Calculated properties

Task: estimate the hybrid DFT (HSE06) result for Ca2C3H3IBr3 (space group P-3, No. 147).
Answer: calculated smallest direct band-gap energy E_g,dir 3.33 eV and calculated band gap including spin-orbit coupling 3.23 eV

Q: What does hybrid DFT (HSE06) give for ordered Sn0.75Ge1.25O3 (space group R-3, No. 148)?
A: The calculated smallest direct band-gap energy E_g,dir is 3.93 eV and the calculated band gap including spin-orbit coupling is 3.44 eV.

Task: estimate the hybrid DFT (HSE06) result for Al2Zn2S5 (space group I-4m2, No. 119).
Answer: calculated smallest direct band-gap energy E_g,dir 2.96 eV

Task: estimate the hybrid DFT (HSE06) result for SiC (silicon carbide) (space group P42/mnm, No. 136).
Answer: calculated smallest direct band-gap energy E_g,dir 3.84 eV
Experiment gives SiC (3C, F-43m) a smallest direct gap of 6.0 eV (298 K).

Q: What does hybrid DFT (HSE06) give for BaZrO3 (barium zirconate) (space group I4/mcm, No. 140)?
A: The calculated smallest direct band-gap energy E_g,dir is 4.70 eV and the calculated band gap including spin-orbit coupling is 4.67 eV.
As measured, BaZrO3 (cubic perovskite, Pm-3m) has a smallest direct gap of 4.89 eV (UV-visible transmittance). As measured, BaZrO3 (perovskite, Pm-3m) has a band gap of 5.0 eV (powder, optical spectroscopy).

Q: What does HSEsol give for HfAl2O5 (space group Cmcm, No. 63)?
A: The calculated smallest direct band-gap energy E_g,dir is 6.82 eV, the density ρ is 5.98 g/cm3 and the decomposition energy (negative if stable) is 105 meV atom⁻¹.

Q: What does hybrid DFT (HSE06) give for ZnMgSiO4 (space group Imma, No. 74)?
A: The calculated smallest direct band-gap energy E_g,dir is 4.86 eV.

Q: What does hybrid DFT (HSE06) give for HfGeO4 (hafnium germanate) (space group I41md, No. 109)?
A: The calculated smallest direct band-gap energy E_g,dir is 3.81 eV.

Q: What does hybrid DFT (HSE06) give for TaTlF8 (space group P-1, No. 2)?
A: The calculated smallest direct band-gap energy E_g,dir is 4.37 eV and the calculated band gap including spin-orbit coupling is 4.33 eV.

Q: What does hybrid DFT (HSE06) give for Cd4PoTe3 (space group I-42m, No. 121)?
A: The calculated smallest direct band-gap energy E_g,dir is 1.20 eV.

Q: What does hybrid DFT (HSE06) give for HgWS2 (space group P-6m2)?
A: The calculated smallest direct band-gap energy E_g,dir is 0.07 eV and the calculated band gap including spin-orbit coupling is 0.06 eV.

Q: What does hybrid DFT (HSE06) give for Bi2LiNaSe4 (space group P2/m, No. 10)?
A: The calculated smallest direct band-gap energy E_g,dir is 1.69 eV.

Q: What does hybrid DFT (HSE06) give for BaSiS3 (space group Pnma, No. 62)?
A: The calculated smallest direct band-gap energy E_g,dir is 3.39 eV and the calculated band gap including spin-orbit coupling is 3.29 eV.

Task: estimate the hybrid DFT (HSE06) result for ordered SiSe1.5S0.5 (space group Cm, No. 8).
Answer: calculated smallest direct band-gap energy E_g,dir 3.15 eV

Task: estimate the hybrid DFT (HSE06) result for Nb3YO6 (space group P6322, No. 182).
Answer: calculated smallest direct band-gap energy E_g,dir 2.20 eV

Q: What does hybrid DFT (HSE06) give for Ga2Ge2AsTe (space group P-3m1)?
A: The calculated smallest direct band-gap energy E_g,dir is 0.62 eV.

Task: estimate the hybrid DFT (HSE06) result for Zn11Se10Cl2 (space group P-4m2).
Answer: calculated smallest direct band-gap energy E_g,dir 2.60 eV

Q: What does hybrid DFT (HSE06) give for CdLi4Te3 (space group C2221, No. 20)?
A: The calculated smallest direct band-gap energy E_g,dir is 2.73 eV.

Q: What does hybrid DFT (HSE06) give for SnBe2Ge2As2Te (space group P-4m2, No. 115)?
A: The calculated smallest direct band-gap energy E_g,dir is 0.59 eV.

Q: What does hybrid DFT (HSE06) give for Nb6I13F (space group Cmc21, No. 36)?
A: The calculated smallest direct band-gap energy E_g,dir is 0.95 eV and the calculated band gap including spin-orbit coupling is 0.91 eV.

Q: What does hybrid DFT (HSE06) give for RhAsSe (space group P213)?
A: The calculated smallest direct band-gap energy E_g,dir is 1.96 eV and the calculated band gap including spin-orbit coupling is 1.51 eV.

Q: What does hybrid DFT (HSE06) give for Lu3Al5O12 (space group Ia-3d)?
A: The calculated smallest direct band-gap energy E_g,dir is 6.66 eV and the calculated band gap including spin-orbit coupling is 6.62 eV.
Experimentally, Lu3Al5O12 (Ia-3d) has a band gap of 7.0 eV (garnet) and an optical gap of 7.5 eV (garnet, Ce3+-activated phosphor host).

Task: estimate the DFT-PBEsol result for Fe4Ti2GeSi (space group P4/mmm, No. 123).
Answer: calculated smallest direct band-gap energy E_g,dir 0.22 eV

Task: estimate the hybrid DFT (HSE06) result for LuLi6N3 (space group R-3m, No. 166).
Answer: calculated smallest direct band-gap energy E_g,dir 1.54 eV, calculated band gap including spin-orbit coupling 1.49 eV, density ρ 3.91 g/cm3 and decomposition energy (negative if stable) 75 meV atom⁻¹

Task: estimate the HSE06+D3 result for Li4SrSb2 (space group R-3m).
Answer: calculated smallest direct band-gap energy E_g,dir 2.10 eV, calculated band gap including spin-orbit coupling 0.83 eV, density ρ 4.03 g/cm3 and decomposition energy (negative if stable) 24 meV atom⁻¹

Task: estimate the hybrid DFT (HSE06) result for AlNaTeS (space group C2/c, No. 15).
Answer: calculated smallest direct band-gap energy E_g,dir 3.02 eV and calculated band gap including spin-orbit coupling 2.87 eV

Task: estimate the hybrid DFT (HSE06) result for AgBa8Li3Na4Te8F8 (space group P-42m, No. 111).
Answer: calculated smallest direct band-gap energy E_g,dir 3.34 eV and calculated band gap including spin-orbit coupling 3.09 eV

Q: What does r²SCAN+U give for Mo3Cs8AsO16 (space group P-1, No. 2)?
A: The calculated smallest direct band-gap energy E_g,dir is 4.41 eV.

Task: estimate the hybrid DFT (HSE06) result for orthorhombic Cu2GeSe3 (space group Imm2).
Answer: calculated smallest direct band-gap energy E_g,dir 0.15 eV, density ρ 5.53 g/cm3 and decomposition energy (negative if stable) -14 meV atom⁻¹
When it is measured, the band gap is 0.8 eV (thermal gap) and the density is 5.57 g/cm³.

Q: What does hybrid DFT (HSE06) give for SiSF2 (space group Amm2, No. 38)?
A: The calculated smallest direct band-gap energy E_g,dir is 6.24 eV.

Q: What does DFT (r2SCAN) give for Ba2CuNb3O10 (space group P4/mmm)?
A: The calculated smallest direct band-gap energy E_g,dir is 0.89 eV.

Task: estimate the hybrid DFT (HSE06) result for NbNa2SbO6 (space group R-3, No. 148).
Answer: calculated smallest direct band-gap energy E_g,dir 4.52 eV and calculated band gap including spin-orbit coupling 4.36 eV